First-principles data

Experimentally, unstrained NaNO2 (Imm2) has an optical gap of 3.22 eV (77 K, optical absorption onset). HSE06@PBE predicts that sodium nitrite [No. 44] (under uniaxial strain of +1.6% in the [010] direction) has a theoretical smallest direct gap of 4.599 eV.

EAM (force field) predicts that TiTa6 [R-3] has a shear modulus (Hill average) of 62.57 GPa, a Young's modulus (Hill average) of 167.6 GPa, an elastic constant C11 of 269.0 GPa, an elastic constant C12 of 130.6 GPa, an elastic constant C13 of 118.5 GPa and an elastic constant C33 of 286.8 GPa.

DFT-LDA predicts that ScCd3C [No. 221] has a lowest optical phonon at the zone centre (negative if imaginary) of -94.16 cm⁻¹.

EAM (force field) gives hcp Pd [P63/mmc] (-2% biaxial strain in the (10-10) plane) an energy relative to the unstrained cell of 9.773 meV/atom and a mean in-plane stress, positive in tension of -5.318 GPa.